DFT results

bismuth-I, (10-11) face, 11.3-Å-thick slab by DFT-PBE → mean distance to the nearest neighbour 3.125 Å, distance between the film's outermost nuclei 9.434 Å, shortest distance between two atoms 3.123 Å
SrHCl [P4/nmm] by PBEsol+D3 → calculated band gap 3.69 eV
B33 ZrNi [Cmcm] by DFT-PBE → lattice constant a 3.310 Å, lattice constant b 9.988 Å, lattice constant c 4.066 Å, density 7.409 g/cm³, mean distance to the nearest neighbour 2.652 Å, shortest distance between two atoms 2.625 Å [expt.: a = 3.262, b = 9.972, c = 4.103 Å (orthorhombic Cmcm, 300 K, powder XRD, on the paper's own axes)]
α-platinum dioxide [P-3m1, trigonal], sheet, 3 layers thick by HSE06@PBE → calculated smallest direct gap 3.491 eV
beta-silicon nitride, (0001) face, 7.3-Å-thick slab by PET-OMat-S (machine-learned potential) → surface energy 2.72 J/m2 [expt.: Si3N4 (phase not stated): mean surface energy 1.8 J/m² (clean powder surface)]
1T-chromium ditelluride [P-3m1, trigonal], sheet, 2 layers thick by r²SCAN+rVV10 → work function 5.51 eV
h-Al2Ti by revPBE → calculated band gap 0.00 eV
wurtzite mercury sulfide, (10-10) face, 14.4-Å-thick slab by WC → ionization potential 5.49 eV [expt.: HgS (phase not stated): ionisation energy 5.9 eV (photoelectric threshold)]
Ge5N8Si [R-3m, rhombohedral] by DFT-PBEsol → volume 9.7 Å³/atom
Mn3Sn [P6_3/mmc, hexagonal], (0001) face, 8.6-Å-thick slab by DFT-r2SCAN (remark: doubtful: it includes the strain energy of another functional's geometry) → surface energy 0.94 J/m2
AlMo2N4W [P1, triclinic], C substituting for N (CN) (next to 1 Mo and 2 W), 1 out of 12 by DFT-r2SCAN (remark: doubtful: it includes the strain energy of another functional's geometry) → substitution energy 1.24 eV
GeN2OSi [Cc, monoclinic] by DFT-PBE → static dielectric constant 7.0